{"formula": "orthorhombic tridymite (SiO2)", "sg": "C222_1", "case": "-0.8% uniaxial strain along [100]", "xc": "DFT-HSE06", "V/N [Å³ per atom]": 15.3, "experimental value": "unstrained SiO2 (C2221): volume = 15.08 Å³/atom (diffraction)"}